Simulation summary

| Compound | Symmetry | Theory | Remark | Result | measured |
|---|---|---|---|---|---|
| BaMnIrAs₂ | I4̄m2 | SevenNet-0 (machine-learned potential) | not the ground state | isotropic shear modulus μ (Hill approximation) 20.91 GPa; VRH-averaged elastic modulus E 55.65 GPa; C11 100.1 GPa; C12 43.21 GPa; C13 38.17 GPa; C33 65.71 GPa | - |
| CaCu₄SbAs | Cmmm | PET-OMat-S (machine-learned potential) | - | isotropic shear modulus μ (Hill approximation) 23.57 GPa; VRH-averaged elastic modulus E 64.56 GPa; highest zone-center phonon frequency of the computed cell 220.3 cm^-1; formation energy referenced to the P42/mnm phases of CaCu₄Sb₂ and CaCu₄As₂ 10.49 meV/atom; Voigt-Reuss-Hill Poisson ratio ν_VRH 0.370; speed of sound (longitudinal, polycrystalline) 4.098 km/s | - |
| AgHg₂InSe₄ | I4̄2m | PET-MAD-S 1.6 (machine-learned potential) | - | isotropic shear modulus μ (Hill approximation) 10.58 GPa; VRH-averaged elastic modulus E 29.52 GPa; C11 54.48 GPa; C12 44.81 GPa; C13 42.97 GPa; C33 54.36 GPa | - |
| MgAg₂SiTe₂S₂ | C2 | PBEsol | - | isotropic shear modulus μ (Hill approximation) 14.66 GPa; VRH-averaged elastic modulus E 40.22 GPa; highest zone-center phonon frequency of the computed cell 475.9 cm^-1; formation energy referenced to the I4̄2m phases of MgAg₂SiTe₄ and MgAg₂SiS₄ 20.00 meV/atom; Voigt-Reuss-Hill Poisson ratio ν_VRH 0.372; speed of sound (longitudinal, polycrystalline) 3.860 km/s | - |
| Ti₄In₃ | P6₃/m | PET-OMat-S (machine-learned potential) | - | isotropic shear modulus μ (Hill approximation) 28.82 GPa; VRH-averaged elastic modulus E 78.10 GPa; C11 127.7 GPa; C12 68.66 GPa; C13 66.87 GPa; C33 149.3 GPa | - |
| rock-salt BaPo | - | PET-MAD-S 1.6 (machine-learned potential) | - | isotropic shear modulus μ (Hill approximation) 16.27 GPa; VRH-averaged elastic modulus E 41.31 GPa; C11 68.51 GPa; C12 10.51 GPa; C44 10.83 GPa; Voigt-Reuss-Hill Poisson ratio ν_VRH 0.269 | - |
| Cu2Bi2O2SSe | P4mm | MACE-MPA-0+D3(BJ) (machine-learned potential) | - | isotropic shear modulus μ (Hill approximation) 34.14 GPa; VRH-averaged elastic modulus E 91.13 GPa; C11 156.0 GPa; C12 75.96 GPa; C13 67.68 GPa; C33 109.3 GPa | - |
| FeAl₆Ge₂ | P6̄2m | PET-OMat-S (machine-learned potential) | - | isotropic shear modulus μ (Hill approximation) 21.53 GPa; VRH-averaged elastic modulus E 59.22 GPa; C11 122.0 GPa; C12 86.19 GPa; C13 47.96 GPa; C33 113.0 GPa | - |
| V4Mo4Cr | I4/mmm | MACE-MPA-0 (machine-learned potential) | - | isotropic shear modulus μ (Hill approximation) 96.75 GPa; VRH-averaged elastic modulus E 260.0 GPa; C11 460.6 GPa; C12 187.1 GPa; C13 180.8 GPa; C33 471.6 GPa | - |
| K₃Rb₂AuO₂Te | P4̄m2 | r2SCAN | - | isotropic shear modulus μ (Hill approximation) 11.04 GPa; VRH-averaged elastic modulus E 28.67 GPa; formation energy referenced to the P4/mmm phases of K₅AuO₂Te and Rb₅AuO₂Te 10.44 meV/atom; Voigt-Reuss-Hill Poisson ratio ν_VRH 0.298; speed of sound (longitudinal, polycrystalline) 3.192 km/s; isotropic aggregate VS 1.710 km/s | - |
| Zr₃MnIn₆ | Pm | PET-OMat-S (machine-learned potential) | - | isotropic shear modulus μ (Hill approximation) 42.75 GPa; VRH-averaged elastic modulus E 109.5 GPa; highest zone-center phonon frequency of the computed cell 189.6 cm^-1; formation energy referenced to the P4/m phases of Mn₂In₃ and Zr₂In₃ 14.22 meV/atom; Voigt-Reuss-Hill Poisson ratio ν_VRH 0.281; speed of sound (longitudinal, polycrystalline) 4.253 km/s | - |
| M-YTaO₄ | C2/c | r2SCAN | - | isotropic shear modulus μ (Hill approximation) 77.73 GPa; VRH-averaged elastic modulus E 201.4 GPa; Voigt-Reuss-Hill Poisson ratio ν_VRH 0.295; speed of sound (longitudinal, polycrystalline) 5.970 km/s; isotropic aggregate VS 3.217 km/s; Debye temperature from elastic wave velocities 463.1 K | YTaO4 (P2/c): Young's modulus 182 GPa (film, nanoindentation) |
| HfZnGa2 | P4/mmm | PET-OMat-S (machine-learned potential) | - | isotropic shear modulus μ (Hill approximation) 53.95 GPa; VRH-averaged elastic modulus E 136.9 GPa; C11 168.1 GPa; C12 59.85 GPa; C13 62.34 GPa; C33 182.9 GPa | - |
| Hf₃TiCrN₄ | Cm | SevenNet-l3i5 (machine-learned potential) | - | isotropic shear modulus μ (Hill approximation) 89.45 GPa; VRH-averaged elastic modulus E 231.4 GPa; highest zone-center phonon frequency of the computed cell 565.3 cm^-1; formation energy referenced to the I4/m phases of Ti₄CrN₄ and Hf₄CrN₄ 4.460 meV/atom; Voigt-Reuss-Hill Poisson ratio ν_VRH 0.293; speed of sound (longitudinal, polycrystalline) 5.335 km/s | - |
| roquesite (CuInS₂) | - | PBEsol | - | isotropic shear modulus μ (Hill approximation) 26.78 GPa; VRH-averaged elastic modulus E 71.91 GPa; C11 96.80 GPa; C12 64.99 GPa; C13 66.05 GPa; C33 97.92 GPa | - |
| Mg₂Lu Laves phase | - | PET-OMAD-S (machine-learned potential) | - | isotropic shear modulus μ (Hill approximation) 23.94 GPa; VRH-averaged elastic modulus E 61.33 GPa; C11 84.24 GPa; C12 31.16 GPa; C13 27.69 GPa; C33 78.73 GPa | - |